Simulation summary

compound	space group	case	method	remark	result	measured
Be4SeS3	No. 215	-	HSEsol	-	calculated band gap 3.41 eV	-
G-phase Sc6Ni7Al16	-	-	DFT (PBE)	-	maximum spin magnetic moment on a single atom 0.000 μ_B	-
HfSiO4	I41/amd	-	DFT (PBEsol)	without LO-TO splitting	highest optical phonon frequency at Γ 1017 cm⁻¹	highest zone-centre phonon = 1018 cm⁻¹ (Raman spectroscopy)
Zn3In2O6	No. 156	-	PBE+D3	doubtful: it includes the strain energy of another functional's geometry	formation energy from the elements -1.46 eV per atom	-
AgZn	No. 221	in the unit cell of HfZn	DFT (PBEsol)	-	average nearest-neighbor distance 2.818 Å; ⟨d⟩ from the Ag site to its 8 NNs 2.818 Å	-
CdZnVO4	No. 95	-	PBE+U	-	maximum spin magnetic moment on a single atom 1.020 μ_B	-
Rb2ClBr	P4/mmm	+1.5% biaxial strain in the (001) plane	DFT (PBEsol)	-	strain energy E_s 2.037 meV/atom; mean in-plane stress σ_∥ (positive = tensile) 0.687 GPa	-
GeSi3	No. 8	under uniaxial strain of -0.75% in the [100] direction	HSE06@PBE	-	calculated minimum direct energy gap 1.216 eV	-